Calculated properties

With PET-OMat-S (machine-learned potential), we obtain for AlAsPTl (P3m1) a Hill shear modulus of 27.17 GPa, a Hill-averaged Young's modulus of 70.11 GPa, an elastic tensor component C11 of 90.99 GPa, an elastic tensor component C12 of 41.23 GPa, an elastic tensor component C13 of 30.81 GPa and an elastic tensor component C33 of 114.1 GPa.
With PW91, we obtain for HfZrTi2O8 (C222) (+1.5% biaxial strain in the (001) plane) a calculated minimum direct band gap of 2.211 eV.
Calculations on PbSi3C4 (P3m1) with DFT (PBEsol) (remark: without LO-TO splitting) yield an ω_max(Γ) of 903 1/cm.
With PET-OMAD-S (machine-learned potential), we obtain for AsIn₄N₃ (P-43m) an atomic volume of 18 Å3/atom.
With DFT (PBEsol), we obtain for NaCl-type lanthanum monosulphide (at p = 1.5 GPa) an atomic volume of 24 Å3/atom. As measured, LaS (Fm-3m) at ambient pressure has a volume of 24.24 Å³/atom (diffraction).
With HSE06 hybrid DFT, we obtain for molysite (iron trichloride) a calculated minimum direct band gap of 3.061 eV and a largest on-site spin moment of 4.091 μB. Experiment gives it an ordered moment of 4.3 μB (for Fe, 4.2 K).
With MACE-MPA-0 (machine-learned potential), we obtain for Al₃Ga₃N₅P (Cm) ((001)-plane biaxial strain: +1.5%) a strain-induced change in total energy of 4.424 meV/atom and an avg. in-plane stress (+ = tension) of 3.676 GPa.
Calculations on Ga₂MnMo (P2₁/m) with WC yield a net magnetic moment μ of 0.6 μ_B/atom.
Calculations on In3GaBi4 (Pmm2) (+1.2% biaxial strain in the (100) plane) with DFT (PBEsol) yield an atomic volume of 29 Å3/atom.
Calculations on BaO₃Sr₂ (P-3m1) (uniaxially strained by -3% along [0001], zero transverse strain) with SevenNet-l3i5 (machine-learned potential) (remark: without LO-TO splitting) yield an ω_max(Γ) of 410 1/cm.
Calculations on SnGe2SiO8 (P2/m) (-0.5% biaxial strain in the (001) plane) with MACE-MPA-0 (machine-learned potential) yield an atomic volume of 10 Å3/atom.
Calculations on CdZn3O4 (Cm) with PET-OMAD-S+D3(BJ) (machine-learned potential) yield an atomic volume of 13 Å3/atom.